Simulation summary

Calculations on Sr2LaRuO6 [#14] with r2SCAN yield a largest local spin moment inside an integration sphere of 1.63 μ_B, an average spin splitting in the highest 1 eV of occupied states of 0.020 eV, a mean spin-splitting energy over the first 1 eV of the unoccupied bands of 0.012 eV and an energy of the lowest competing magnetic order relative to the lowest altermagnetic order of 0.0 meV per magnetic atom.
As measured, Sr2MnMoO6 (P21/c) has an ordered moment of 4.17 μB (for Mn, 1.8 K, neutron powder diffraction). Calculations on Sr2MnMoO6 [#1] with r2SCAN+U yield a largest local spin moment inside an integration sphere of 4.03 μ_B.
With r2SCAN, we obtain for La2FeCuC [#123] a largest local spin moment inside an integration sphere of 2.01 μ_B.
Calculations on NaPuF4 [#123] with r2SCAN+U yield a largest local spin moment inside an integration sphere of 4.45 μ_B.